{"compound": "orthorhombic PVO4", "space_group": "#63", "system": "-3.6% strain along [100], no Poisson relaxation", "method": "GGA-PBE", "remark": "not the ground state", "largest spin moment on one atom [μB]": 1.498, "energy relative to the unstrained cell [meV/atom]": 13.39, "uniaxial stress, positive in tension [GPa]": -11.03, "experiment": "unstrained PVO4 (Cmcm): ordered moment 0.8 μB (for V, 2 K, neutron powder diffraction)"}
{"compound": "YW2CoO8", "space_group": "#3", "method": "PBE+U", "largest spin moment on one atom [μB]": 2.740}
{"compound": "cubic CaRuO3", "method": "HSE", "largest spin moment on one atom [μB]": 1.112}
{"compound": "Co3InFeO6", "space_group": "#8", "method": "PBE+U", "largest spin moment on one atom [μB]": 4.200}
{"compound": "CsCaVF6", "space_group": "#74", "method": "r²SCAN", "largest spin moment on one atom [μB]": 1.850}
{"compound": "RbCoTiF7", "space_group": "#63", "method": "r²SCAN", "largest spin moment on one atom [μB]": 2.760}
{"compound": "TlNiHfF7", "space_group": "#63", "method": "PBE+U", "largest spin moment on one atom [μB]": 1.860}
{"compound": "CrSiTe3", "system": "2D form", "method": "MS2", "largest spin moment on one atom [μB]": 2.768}
{"compound": "Pt3Ni4", "space_group": "#12", "system": "↑↓↑↓ spin stacking of (010) planes", "method": "GGA-PBEsol", "largest spin moment on one atom [μB]": 0.000}
{"compound": "BaCuF4", "space_group": "Cmc21", "system": "+3% biaxial strain in the (001) plane, other dimensions held", "method": "rSCAN", "largest spin moment on one atom [μB]": 0.781}
{"compound": "MnPS3", "space_group": "#12", "system": "ε_biax = +0.8% in the (001) plane", "method": "rev-vdW-DF2", "largest spin moment on one atom [μB]": 4.170, "energy relative to the unstrained cell [meV/atom]": 0.910, "mean in-plane stress, positive in tension [GPa]": 1.027, "experiment": "unstrained MnPS3 (monoclinic layered, antiferromagnetic, C2/m): ordered moment 4.43 μB (for Mn, neutron powder diffraction)"}
{"compound": "V2GeO4F2", "space_group": "Pnma", "system": "+2% biaxial strain in the (100) plane, other dimensions held", "method": "r²SCAN", "largest spin moment on one atom [μB]": 1.513, "energy relative to the unstrained cell [meV/atom]": -6.026, "mean in-plane stress, positive in tension [GPa]": 4.567}